DFT results

optB88-vdW gives LaTi2Zn in P4/mmm (on the lattice of LaSc2Zn) (remark: doubtful) a density of states within about 0.2 eV of the Fermi level of 1.636 states/eV per atom.
r2SCAN meta-GGA gives AgAlSiS4 in I-4 (+0.5% (001) biaxial strain) a static permittivity of 7.4.
DFT (PBEsol) predicts that In3GaAl2N6 in P3m1 (+1.2% (0001) biaxial strain) has a volume of 13.3 Å³ per atom.
DFT (PBEsol) predicts that YCr2Ga2C in P4/mmm has a net moment of 0.09 μB per atom.
HSE06 hybrid DFT gives NaAlAsH in P63mc a lattice constant a of 3.986 Å, a lattice constant c of 10.90 Å, a density of 2.789 g/cm³ and a mean distance to the nearest neighbour of 2.056 Å.
r2SCAN meta-GGA predicts that Nb4CuIn in I422 has a density of states within about 0.4 eV of the Fermi level of 0.862 states/eV per atom.
TM predicts that InAsO3 in R3m has a hole mass (harmonic mean over directions) of 2.131 m_e.
r²SCAN+rVV10 predicts that ordered Cd0.4Hg0.6S0.2Se0.8 in R3m (remark: doubtful: it includes the strain energy of another functional's geometry) has an energy of formation of -0.43 eV per atom.
HISS+SOC predicts that ordered Sn0.125Ge0.625Si0.25 in Cmm2 (+4.5% (001) biaxial strain) has an energy relative to the unstrained cell of 40.62 meV/atom and a mean in-plane stress, positive in tension of 5.901 GPa.
HSE06 hybrid DFT gives MoVC2 in P63/mmc a density of states within about 0.2 eV of the Fermi level of 0.552 states/eV per atom.
r²SCAN-L predicts that La3Ni2Au2 in C2/m has a density of states within about 0.4 eV of the Fermi level of 0.751 states/eV per atom.
r2SCAN meta-GGA predicts that Co2NiCu3Sn6 in R-3 (at 12 GPa) has a lattice constant a of 6.743 Å, a lattice constant c of 14.75 Å, a density of 9.258 g/cm³, a mean distance to the nearest neighbour of 2.485 Å, a shortest distance from Sn to its first shell of neighbours of 2.514 Å and a longest distance from Sn to its first shell of neighbours of 2.613 Å.
r²SCAN+D3(BJ)-ATM predicts that Nb5Mo3 in P4/mmm (-2% (100) biaxial strain) has a volume of 16.4 Å³ per atom.
HSE06 hybrid DFT gives ordered PbSe0.6Te0.4 in R3m an energy of formation of -0.38 eV per atom.
rVV10 gives ordered W0.75Mo0.25SO in Pm (ε_[100] = -2%, uniaxial) a calculated band gap of 0.79 eV.
HSE06+BSE predicts that Ba2SrSO6 in Fm-3m (external pressure of 4.5 GPa) has a binding energy of the lowest direct exciton of 0.706 eV and a refractive index at 589 nm with excitons of 2.044.
r2SCAN meta-GGA gives ordered PbHf0.5Zr0.5O3 in R3 a lattice constant a of 5.524 Å, a density of 7.425 g/cm³ and a mean distance to the nearest neighbour of 2.124 Å.
vdW-DF3-opt1 predicts that HfZrMoN3 in P-6m2 has a density of states within about 0.4 eV of the Fermi level of 0.550 states/eV per atom.
rev-vdW-DF2 gives VWGe in P-62m (remark: doubtful: it includes the strain energy of another functional's geometry) an energy of formation of 0.00 eV per atom.
r2SCAN meta-GGA predicts that AgCu2PS4 in Pmn21 has a lattice constant a of 7.634 Å, a lattice constant b of 6.267 Å, a lattice constant c of 6.175 Å, a density of 4.430 g/cm³, a mean distance to the nearest neighbour of 2.183 Å and a shortest distance from Cu to its first shell of neighbours of 2.281 Å. Experiment gives it a = 7.632, b = 6.292, c = 6.176 Å (single crystal, 293 K, single-crystal X-ray diffraction, on the paper's own axes).
rev-vdW-DF2 gives PSeBr in R3m a bulk modulus of 31 GPa.
AM05 predicts that Ba2TiPbO6 in Amm2 has a mean electron mass of 0.53 electron masses.
HSE06 hybrid DFT predicts that GaSb has a calculated band gap of 0.72 eV. Measurements on it find a band gap of 0.7 eV (cubic, 300 K).
rVV10 gives α-PbO in P4/nmm (ε_[100] = +1.6%, uniaxial) a lowest optical phonon at the zone centre (negative if imaginary) of 80.98 cm⁻¹.
r2SCAN meta-GGA predicts that ordered Zr2Ge0.5Si0.5 in I422 (-3% (100) biaxial strain) (remark: without LO-TO splitting) has a top optical phonon of 342 cm⁻¹.
DFT (PBEsol) gives PtB3 in P-6m2 a density of states within about 0.2 eV of the Fermi level of 0.298 states/eV per atom, a mean Fermi velocity of 5.919 10⁵ m/s, a Drude plasma energy (mean over directions) of 6.256 eV, a Drude plasma energy (in the basal plane) of 4.841 eV, a Drude plasma energy (along c) of 8.398 eV and a resistivity times mean free path, ρλ (mean over directions) of 9.037 10⁻¹⁶ Ω m².
r2SCAN meta-GGA predicts that La3Zr2N4 in P-3m1 has an energy of formation of -1.52 eV per atom.
PET-OMat-S (machine-learned potential) gives BaPt2As in I-42d (ε_[110] = -3%, uniaxial) (remark: without LO-TO splitting) a top optical phonon of 303 cm⁻¹.
r2SCAN meta-GGA predicts that ordered In0.2Ga0.8N in Imm2 has a shear modulus (Hill average) of 95.60 GPa, a Young's modulus (Hill average) of 243.9 GPa, a Poisson's ratio (Hill average) of 0.276, a Vickers hardness (empirical estimate) of 14.44 GPa and a longitudinal speed of sound in a polycrystal of 6.990 km/s.
SOGGA gives GaB3Sb2As2 in Cm (+2% uniaxial strain along [010]) a volume of 17.7 Å³ per atom.
PET-OMAD-S (machine-learned potential) predicts that BaPd2Sn2 in P-1 has a volume of 24.5 Å³ per atom.
r²SCAN+D3(BJ) predicts that RbBrF2 in P63/mmc has an energy of formation of -1.96 eV per atom.